{"formula": "ordered Ge0.1Si0.9", "sg": "I-4", "xc": "DFT (PBEsol)", "volume per atom [Å³/atom]": 20.3}
{"formula": "Ti2Ru3PtAl2", "sg": "P4/mmm", "xc": "HSE06 hybrid DFT", "volume per atom [Å³/atom]": 13.9}
{"formula": "15R-SiC", "sg": "R3m", "case": "at 15 GPa", "xc": "PET-OMat-S (machine-learned potential)", "volume per atom [Å³/atom]": 9.9, "experiment": "SiC (P3m1) at ambient pressure: volume = 10.34 Å³/atom (diffraction)"}
{"formula": "Fr2CuAgTiSe4", "sg": "C222", "xc": "r2SCAN meta-GGA", "volume per atom [Å³/atom]": 30.4}
{"formula": "ordered Sn0.4Si0.4Ge0.2", "sg": "R3m", "case": "-2.4% [0001] uniaxial strain", "xc": "HSE06 hybrid DFT", "volume per atom [Å³/atom]": 25.8}
{"formula": "Hf3Se", "sg": "Cmcm", "xc": "optPBE-vdW", "volume per atom [Å³/atom]": 20.4}
{"formula": "NbMo3S2Se6", "sg": "P3m1", "xc": "HSE06+D3(BJ)", "volume per atom [Å³/atom]": 18.6}
{"formula": "CaAuZn2", "sg": "R3m", "xc": "r2SCAN meta-GGA", "volume per atom [Å³/atom]": 21.3}
{"formula": "Rb2SeBr4", "sg": "I4/mmm", "xc": "DFT (PBEsol)", "volume per atom [Å³/atom]": 37.1}
{"formula": "W2TiB2", "sg": "P4/mbm", "xc": "LAK", "volume per atom [Å³/atom]": 11.5}
{"formula": "Ca4SiGeO8", "sg": "F222", "xc": "HSE06 hybrid DFT", "volume per atom [Å³/atom]": 13.6}
{"formula": "CdZnSeTe", "sg": "Pmm2", "case": "(001) in-plane biaxial strain of +2%", "xc": "SOGGA", "volume per atom [Å³/atom]": 28.0}
{"formula": "W2Ge3", "sg": "I4/mmm", "xc": "DFT-LDA", "volume per atom [Å³/atom]": 14.7}
{"formula": "Li2RuIn", "sg": "F-43m", "xc": "HSE12", "volume per atom [Å³/atom]": 15.2}
{"formula": "IrB2 (iridium diboride)", "sg": "Pmmn", "xc": "TM", "volume per atom [Å³/atom]": 9.4}
{"formula": "LuRhF6", "sg": "R-3", "xc": "DFT (PBEsol)", "remark": "doubtful", "volume per atom [Å³/atom]": 14.9}
{"formula": "BiSBr (bismuth thiobromide)", "sg": "P21/m", "xc": "r²SCAN+D3(BJ)", "volume per atom [Å³/atom]": 30.4, "experiment": "BiSBr (Pnma): volume = 26.00 Å³/atom (diffraction)"}
{"formula": "PdRh3Co6", "sg": "Amm2", "xc": "PET-OMat-S (machine-learned potential)", "volume per atom [Å³/atom]": 12.4}
{"formula": "HfMoInN", "sg": "P-3m1", "xc": "r²SCAN+D3(BJ)-ATM", "volume per atom [Å³/atom]": 15.7}
{"formula": "Rb2TeCl2Br4", "sg": "I4/m", "xc": "vdW-DF-C09", "volume per atom [Å³/atom]": 31.6}
{"formula": "Ca6SnPbNF", "sg": "F-43m", "xc": "DFT (PBEsol)", "volume per atom [Å³/atom]": 23.0}
{"formula": "Cs2TiSe3", "sg": "Cmcm", "case": "+1% biaxial strain in the (010) plane", "xc": "DFT (PBEsol)", "volume per atom [Å³/atom]": 34.1}
{"formula": "ZrMo2O8 (zirconium(IV) molybdate)", "sg": "Pmn21", "case": "(001) in-plane biaxial strain of -1.6%", "xc": "MACE-MPA-0 (machine-learned potential)", "volume per atom [Å³/atom]": 19.9, "experiment": "unstrained ZrMo2O8 (Pmn21): volume = 17.87 Å³/atom (diffraction)"}
{"formula": "ordered CdS0.2Te0.8", "sg": "Imm2", "xc": "DFT (PBEsol)", "volume per atom [Å³/atom]": 32.0}